{"formula": "La2Ni2Zn", "sg": "No. 71", "case": "(100) face, slab thickness = 4.3 Å", "xc": "HSE12s+SOC", "density of states N(E) averaged over approximately EF ± 0.2 eV [states/eV per atom]": 1.027}
{"formula": "Mg2CuInSe4", "sg": "No. 8", "case": "Hf atom occupying an In lattice site, 1-in-6 replacement", "xc": "r2SCAN meta-GGA", "computed maximum gap around the Fermi energy [eV]": 0.400, "computed HOMO-LUMO energy gap ΔEHL [eV]": 0.000}
{"formula": "Ca2AgAuAs2", "case": "(11-20) slab, thickness ~9 Å, Hg replacing the outermost Ag atoms", "xc": "LDA (VWN)", "density of states N(E) averaged over approximately EF ± 0.2 eV [states/eV per atom]": 0.387}
{"formula": "PdAgTl2Cl6", "sg": "No. 225", "case": "neutral vacancy on the Tl sublattice, 40 atoms per supercell, pure elements as reference", "xc": "r2SCAN+SOC", "remark": "doubtful: it includes the strain energy of another functional's geometry", "formation energy E_f [eV]": 1.9}
{"formula": "Ta6CrRu", "sg": "No. 139", "xc": "mBEEF", "density of states N(E) averaged over approximately EF ± 0.4 eV [states/eV per atom]": 0.711}
{"formula": "BaSrInGaO5", "sg": "No. 8", "xc": "MACE-MPA-0 (machine-learned potential)", "formation energy per atom [eV per atom]": -2.4}
{"formula": "Mg2CdZn2Se5", "sg": "No. 44", "case": "Sb atom occupying a Se lattice site (next to 3 Mg and 1 Zn), x_Sb = 2.86%", "xc": "HSE06 hybrid DFT", "computed HOMO-LUMO energy gap ΔEHL [eV]": 1.190, "net magnetic moment of the simulation cell (spin only) [Bohr magnetons]": 1, "maximum site-projected spin moment [Bohr magnetons]": 0.454}
{"formula": "Ca3Cu3Ga6Sn2Si", "sg": "No. 5", "xc": "PET-OMAD-S (machine-learned potential)", "remark": "doubtful: the cell and its end members may not have kept one structure", "mixing energy relative to CaCuGa2Si and CaCuGa2Sn in the Imm2 structure [meV per atom]": 1.258}
{"formula": "Ni2Ge", "sg": "No. 194", "case": "Mn atom occupying a Ni lattice site (11-fold site), 1-in-24 replacement", "xc": "DFT (PBEsol)", "unit-cell edge length a [Å]": 3.982, "length of lattice vector c [Å]": 5.006, "average distance from the dopant site to its 11 nearest neighbors [Å]": 2.534, "relative variation of the volume per atom [%]": 0.343}
{"formula": "La4Se3S", "sg": "Pm-3m", "xc": "PET-OMat-S (machine-learned potential)", "volume [Å^3/atom]": 28}
{"formula": "Sc6Sb2P", "sg": "No. 189", "xc": "r2SCAN meta-GGA", "density of states N(E) averaged over approximately EF ± 0.4 eV [states/eV per atom]": 1.062}
{"formula": "BaTa2O6", "sg": "No. 162", "case": "(11-20) face, slab thickness = 8.0 Å", "xc": "BEEF-vdW", "remark": "doubtful: it includes the strain energy of another functional's geometry", "E_surf [J/m^2]": 0.8}
{"formula": "Mg2PN3", "sg": "No. 36", "case": "As atom occupying a P lattice site, x_As = 8.33%", "xc": "optB86b-vdW", "computed maximum gap around the Fermi energy [eV]": 3.661, "computed HOMO-LUMO energy gap ΔEHL [eV]": 3.661, "experiment": "undoped Mg2PN3 (Cmc21): band gap 5.3 eV (powder, N K-edge X-ray emission and absorption spectroscopy)"}
{"formula": "rock-salt ZrN", "sg": "No. 225", "case": "Re atom occupying a Zr lattice site, 1-in-16 replacement", "xc": "r2SCAN meta-GGA", "density of states N(E) averaged over approximately EF ± 0.4 eV [states/eV per atom]": 0.337}
{"formula": "Rh2O3(II)-type Al2O3", "case": "Mo atom occupying an Al lattice site, x_Mo = 12.5%", "xc": "TM", "net magnetic moment of the simulation cell (spin only) [Bohr magnetons]": 3}
{"formula": "TiSiC2", "sg": "No. 115", "xc": "HSE12s", "computed energy band gap [eV]": 1.0}
{"formula": "BaYF5", "sg": "No. 15", "case": "Eu atom occupying an Y lattice site, 1-in-4 replacement", "xc": "DFT (PBEsol)", "substitutional energy [eV]": 2.0}
{"formula": "K3PtH5", "sg": "No. 127", "case": "Li atom occupying a Pt lattice site, 1-in-4 replacement", "xc": "HSE06 hybrid DFT", "remark": "doubtful: it includes the strain energy of another functional's geometry", "substitutional energy [eV]": 4.0}
{"formula": "L10 CoPt", "sg": "No. 123", "case": "Pd atom occupying a Pt lattice site, 1-in-16 replacement", "xc": "r2SCAN-L", "density of states N(E) averaged over approximately EF ± 0.4 eV [states/eV per atom]": 1.008, "electron spin polarization in an energy window around EF [%]": -61.05, "net magnetic moment of the simulation cell (spin only) [Bohr magnetons]": 36.47, "maximum site-projected spin moment [Bohr magnetons]": 1.934}
{"formula": "InGa5AlSb7", "sg": "No. 8", "case": "near configuration", "xc": "DFT-LDA", "remark": "doubtful: it includes the strain energy of another functional's geometry", "pair interaction energy E_int (negative values indicate attraction) [eV]": -0.021}
{"formula": "Sc2Al3Ge2", "case": "(100) film, about 10 Å thick (on the ordered crystal's own axes), with Ga for the outermost Al", "xc": "DFT (PBEsol)", "avg. NN distance rNN [Å]": 2.668, "thickness excluding van der Waals radii [Å]": 8.302, "separation between a replacement atom and the closest atom in the rest of the thin film [Å]": 2.652}
{"formula": "VSnS3Te", "sg": "No. 156", "case": "neutral vacancy on the Sn sublattice, periodic cell with 24 atoms", "xc": "HSE06+D3(BJ)", "density of states N(E) averaged over approximately EF ± 0.4 eV [states/eV per atom]": 0.271, "electron spin polarization in an energy window around EF [%]": 59.71, "net magnetic moment of the simulation cell (spin only) [Bohr magnetons]": 2.08, "maximum site-projected spin moment [Bohr magnetons]": 1.660}
{"formula": "CdZn3S2Te2", "sg": "No. 8", "case": "Cu atom occupying a Zn lattice site (site 6 of 6), 1-in-12 replacement", "xc": "r2SCAN meta-GGA", "substitutional energy [eV]": 1.2}
{"formula": "LaIrCoP2", "sg": "No. 119", "case": "neutral C interstitial defect, 25 atoms per supercell, pure elements as reference", "xc": "PET-OMat-S (machine-learned potential)", "formation energy E_f [eV]": 0.6}
{"formula": "Mg6SeS5", "sg": "No. 6", "xc": "HSE06 hybrid DFT", "computed energy band gap [eV]": 4.1}
{"formula": "Hf2Mo3Si4", "sg": "P21/c", "case": "(010) surface, 13.4 Å film", "xc": "r2SCAN meta-GGA", "density of states N(E) averaged over approximately EF ± 0.2 eV [states/eV per atom]": 0.509}
{"formula": "ordered ZrTe0.5Se0.5", "sg": "No. 26", "xc": "DFT (PBEsol)", "polycrystalline transverse sound velocity [km s⁻¹]": 2.578, "elastic Debye temperature θD [K]": 306.0}
{"formula": "ZnWN2", "sg": "No. 186", "case": "Si atom occupying a N lattice site (6-fold site), x_Si = 6.25%", "xc": "r2SCAN meta-GGA", "density of states N(E) averaged over approximately EF ± 0.4 eV [states/eV per atom]": 0.094}
{"formula": "NbNi2Si2", "sg": "No. 139", "case": "(100) face, slab thickness = 5.4 Å", "xc": "r2SCAN meta-GGA", "vacuum work function [eV]": 4.8}
{"formula": "Ca2IrNi4Sb3", "sg": "No. 21", "xc": "WC", "density of states N(E) averaged over approximately EF ± 0.4 eV [states/eV per atom]": 0.850}
{"formula": "Nb6RuAu", "sg": "No. 200", "case": "Li atom occupying an Au lattice site, 1-in-4 replacement", "xc": "HSE06 hybrid DFT", "substitutional energy [eV]": 2.0}
{"formula": "Ta2Ir2AlSb", "sg": "Fdd2", "case": "neutral Ta-on-Al antisite, 24-atom cell", "xc": "WC", "computed HOMO-LUMO energy gap ΔEHL [eV]": 0.000}